DFT results

Q: What does r²SCAN+rVV10 give for CuNi<sub>2</sub>GeTe<sub>8</sub> (P-3m1)?
A: The G is 17 GPa and the tensile modulus is 47 GPa.

Task: estimate the DFT (r2SCAN) result for V4GaC3 (P63/mmc).
Answer: D<sub>calc</sub> 6.22 g/cc, signed distance to the hull of all other phases (positive above) 0 meV atom⁻¹, cohesive energy per atom 6.15 eV atom⁻¹ and electronic density of states at the Fermi level N(E<sub>F</sub>) 0.36 per eV per atom

Q: What does HSE06+D3 give for MnO<sub>3</sub>Cl (Cmc2<sub>1</sub>)?
A: The average volume per atom is 17.7 A^3/atom.

Q: What does hybrid DFT (HSE06) give for Li<sub>4</sub>WO<sub>5</sub> (C2/c)?
A: The calculated band gap is 5.24 eV.
As measured, Li4WO5 (P-1) has a band gap of 4.12 eV (powder, UV-Vis diffuse reflectance).

Q: What does r²SCAN+rVV10 give for YScS<sub>3</sub> (Pnma)?
A: The net magnetic moment μ is 0.00 μB/atom.

Q: What does DFT (r2SCAN) give for a (10-12)-oriented surface of Mg<sub>2</sub>Cu<sub>3</sub>Si (P6<sub>3</sub>/mmc)?
A: The work function φ is 3.52 eV.

Q: What does HSEsol give for Ga<sub>3</sub>AlN<sub>4</sub> (P2<sub>1</sub>/m)?
A: The enthalpy of formation is -0.76 eV atom⁻¹.

Task: estimate the DFT (r2SCAN) result for Zr<sub>2</sub>Ge<sub>3</sub>Te (Cmcm).
Answer: enthalpy of formation -0.76 eV atom⁻¹

Q: What does DFT (r2SCAN) give for Ti<sub>2</sub>RuIr (P4/mmm)?
A: The enthalpy of formation is -0.87 eV atom⁻¹.

Task: estimate the r²SCAN+rVV10 result for a (001)-oriented surface of Sc<sub>3</sub>In<sub>2</sub>Te<sub>6</sub> (C2/m).
Answer: specific surface energy 0.25 J/m2

Q: What does DFT (r2SCAN) give for GeRuIrTe<sub>3</sub> (Pca2<sub>1</sub>)?
A: The enthalpy of formation is -0.30 eV atom⁻¹.

Q: What does DFT (r2SCAN) give for BiRh<sub>2</sub>Te<sub>3</sub> (P2<sub>1</sub>/m)?
A: The enthalpy of formation is -0.40 eV atom⁻¹.

Q: What does r²SCAN+U give for RbKNaFeF<sub>6</sub> (F-43m)?
A: The Wulff-averaged surface energy is 0.50 J/m2, the particle flatness (Wulff model) is 1, the elongation of the equilibrium crystal shape is 1, the sphericity of the equilibrium crystal shape is 0.97 and the formation energy at a particle size of 5 nm is -2.914 eV atom⁻¹.

Q: What does DFT (r2SCAN) give for TaNiB<sub>2</sub> (I4<sub>1</sub>/amd)?
A: The average volume per atom is 9.4 A^3/atom.
When TaNiB2 (Pnma) is measured, the volume is 9.58 Å³/atom (diffraction).

Q: What does DFT (r2SCAN) give for a (0001)-oriented surface of RuIr (P-6m2) (slab: large)?
A: The E<sub>ads</sub> of H<sub>2</sub>O (r2SCAN) is -0.61 eV, the E<sub>ads</sub> of NH<sub>3</sub> (r2SCAN) is -1.14 eV and the r2SCAN adsorption energy difference (H<sub>2</sub>O minus NH<sub>3</sub>) is 0.54 eV.

Task: estimate the r²SCAN+rVV10 result for Na2ZnSe2 (Ibam).
Answer: average volume per atom 23.1 A^3/atom

Q: What does r²SCAN+rVV10 give for Bi3O4I (P4/mmm)?
A: The incompressibility is 72 GPa.

Task: estimate the DFT (r2SCAN) result for Ba2Si2Te (Fd-3m).
Answer: net magnetic moment μ 0.00 μB/atom

Q: What does r²SCAN+rVV10 give for NaGa<sub>2</sub>AlAs<sub>2</sub>Te<sub>2</sub> (P-4m2)?
A: The net magnetic moment μ is 0.00 μB/atom.

Q: What does r²SCAN+rVV10, with faces that a learned potential relaxed and DFT didn't give for tin telluride (Pnma)?
A: The nanoparticle formation energy ΔE<sub>f</sub> at a size of 5 nm, using slab models relaxed only with a machine-learned interatomic potential is -0.178 eV atom⁻¹.

Task: estimate the DFT (r2SCAN) result for Er2ZnSe4 (R-3m).
Answer: enthalpy of formation -1.77 eV atom⁻¹

Q: What does DFT (r2SCAN) give for a (011)-oriented surface of KLi<sub>2</sub>P (Pmmn)?
A: The specific surface energy is 0.41 J/m2.

Task: estimate the DFT (r2SCAN) result for Rh<sub>8</sub>Zn<sub>6</sub>Te (P4/mmm).
Answer: average volume per atom 14.3 A^3/atom

Task: estimate the DFT (r2SCAN) result for Ba<sub>7</sub>Sr<sub>16</sub>CaFe<sub>16</sub>N<sub>32</sub> (P1).
Answer: incompressibility 64 GPa